DFT results

Molybdenum dissolved at low concentration in Hf$_{4}$ScN$_{4}$ (I4/m, No. 87) was studied in r²SCAN, where its ΔH$_{sol}$(Mo) equals 0.97 eV, its solution energy of Mo at the solubility limit equals 1.12 eV and its V(cell with one Mo solute) − V(pristine cell) equals -4.6 Å³.
Ti5Si4 (Pnma) was studied in r²SCAN, where its G-modulus equals 101 GPa and its Young's modulus of elasticity equals 248 GPa. Experimentally, Ti5Si4 (P41212) has a Young's modulus of 241 GPa (polycrystal, nanoindentation at 50 mN).
Within r2SCAN+rVV10, Cu$_{5}$K$_{2}$Te$_{5}$ (Cmcm, No. 63) is found to have an elongation of the Wulff shape of 1.15, a flatness of the Wulff polyhedron of 1.26, an area fraction of the dominant facet family in the Wulff shape of 33 %, a ⟨γ⟩_Wulff of 0.39 J m-2, a formation energy of a 5 nm nanoparticle of -0.342 eV atom⁻¹ and a Wulff crystal sphericity of 0.90.
TaZn$_{2}$N$_{3}$ (Cmc2$_{1}$, No. 36) was studied in r²SCAN, where its computed smallest direct band-gap energy E$_{g}$,dir equals 2.73 eV.
InTeS (P2$_{1}$/c, No. 14) was studied in r2SCAN+rVV10, where its G-modulus equals 16 GPa and its Young's modulus of elasticity equals 41 GPa.
Within r2SCAN+rVV10, the (0001) surface of 2H-WS2 (P63/mmc) is found to have a surface energy of 0.19 J m-2.
Within r²SCAN, Cu3Au-type ZnPt$_{3}$ is found to have a G-modulus of 72 GPa and a Young's modulus of elasticity of 196 GPa.
orthorhombic lanthanum dititanate (Cmc2$_{1}$, No. 36) was studied in HSE06, where its computed smallest direct band-gap energy E$_{g}$,dir equals 4.71 eV, its computed band gap including spin-orbit coupling equals 4.54 eV, its crystallographic density D$_{x}$ equals 5.80 g/cm3 and its energy relative to competing phases equals 8 meV/atom. When La2Ti2O7 (P21) is measured, the optical gap is 4.0 eV. When La2Ti2O7 (monoclinic layered perovskite, P21) is measured, the density is 5.78 g/cm³ (theoretical density from unit cell). When La2Ti2O7 (monoclinic perovskite, P21) is measured, the band gap is 3.8 eV.
Interstitial C in PtAs (P-3m1) was studied in r²SCAN, where its single-atom carbon binding energy in the host equals -3.31 eV, its V(host + one C atom) − V(host) equals 8.5 Å³ and its change in total cell magnetisation on addition of one carbon atom equals 0.00 μB.
Within r²SCAN, the (221) surface plane of Ir$_{4}$CrV$_{3}$ (Cmmm, No. 65) is found to have a r²SCAN adsorption energy E$_{ads}$ of molecularly adsorbed H$_{2}$O of -0.91 eV.
Within HSE06, Ir$_{7}$GaSr$_{24}$O$_{48}$ (P$\bar{1}$, No. 2) is found to have a computed bandgap energy of 0.00 eV.
Within DD-RSH-CAM with spin-orbit coupling, Na4OBr2 (I4/mmm) is found to have a computed bandgap energy of 5.72 eV.
RhLa$_{15}$Ba$_{8}$O$_{32}$ (R$\bar{3}$m, No. 166) was studied in HSE06, where its average volume per atom equals 19.9 Å³/atom.
HfVGe (P4/nmm) was studied in r2SCAN+rVV10, where its G-modulus equals 87 GPa and its Young's modulus of elasticity equals 219 GPa.
Sr3In2O6 (I4/mmm) was studied in HSE06, where its computed smallest direct band-gap energy E$_{g}$,dir equals 3.15 eV and its computed band gap including spin-orbit coupling equals 2.23 eV.
Within PET-MAD, on structures that it relaxed and DFT didn't, the (201) surface plane of Nb$_{3}$TiC$_{4}$ (Cmmm, No. 65) (remark: on (201), O next to Ti, H to C) is found to have an E$_{ads}$(dissociated H$_{2}$O, adjacent fragments, MLIP//MLIP) of -0.36 eV.
oxalonitrile (Pa$\bar{3}$, No. 205) was studied in r2SCAN+rVV10, without spin-orbit coupling, over all directions, where its m$_{e}$* equals 6.56 m₀.
Within RPBE, the (001) surface plane of CoZr$_{2}$Ge$_{2}$ (C2/m, No. 12) (slab: large) is found to have a ΔE_CO* (RPBE) of -1.842 eV.
Within r²SCAN, the (10-1) surface of DyHf4N6 (C2/m) is found to have a surface energy of 1.05 J m-2.
CrNbSc$_{2}$C$_{3}$ (Cmcm, No. 63) was studied in r²SCAN, where its crystallographic density D$_{x}$ equals 5.08 g/cm3, its energy relative to competing phases equals 59 meV/atom, its cohesive energy of the solid equals 6.38 eV atom⁻¹ and its DOS at E$_{F}$ equals 0.34 per eV per atom.
Within r²SCAN, LiKS$_{2}$O$_{7}$ (P$\bar{1}$, No. 2) is found to have an ε$_{STH}$ − ε$_{VBM}$ of 2.54 eV and a self-trapped hole (STH) binding energy of 1.009 eV.
Hf$_{5}$MgN$_{5}$ (C2/m, No. 12) was studied in r²SCAN, where its total magnetic moment per atom equals 0.00 μB per atom.
Within r²SCAN, Nb$_{15}$IrN$_{16}$ (Fmm2, No. 42) is found to have a ΔE$_{f}$ of -1.12 eV atom⁻¹.
The (001) surface plane of NiZrBC (P4/nmm, No. 129) (no spin) was studied in r²SCAN, where its surface energy equals 2.11 J m-2.
The (100) surface plane of δ-Ni$_{3}$Ta (no spin) was studied in r²SCAN, where its workfunction equals 4.89 eV.
Ge2N3H (Cmc21) was studied in a search for surface states (r2SCAN), where its computed extent of unoccupied surface states into the band gap equals 0.28 eV, its computed band gap narrowing due to occupied surface states equals 0.28 eV and its computed part of the energy gap E$_{g}$ taken up by surface states equals 0.55 eV.
Ni$_{12}$Li$_{2}$P$_{7}$ (P$\bar{6}$, No. 174) was studied in r²SCAN, where its average volume per atom equals 11.6 Å³/atom. As measured, it has a volume of 12.07 Å³/atom (diffraction).
Pt$_{3}$PdAg$_{2}$S$_{8}$ (P2/m, No. 10) was studied in r2SCAN+rVV10, where its average volume per atom equals 19.1 Å³/atom.
Within r2SCANh, Sn$_{11}$HgBa$_{4}$O$_{16}$ (Pm, No. 6) is found to have an average volume per atom of 19.8 Å³/atom.
Within HSE06, AuAgTe (C2/m, No. 12) is found to have a computed bandgap energy of 0.00 eV.
Within r²SCAN, Au2CuSbO4 (P1, #1) is found to have a crystallographic density D$_{x}$ of 8.79 g/cm3, an energy relative to competing phases of 399 meV/atom and a cohesive energy of the solid of 3.53 eV atom⁻¹.
The (301) surface plane of Au$_{4}$Pd$_{4}$Sc (I4/mmm, No. 139) was studied in r²SCAN, where its surface energy equals 1.28 J m-2.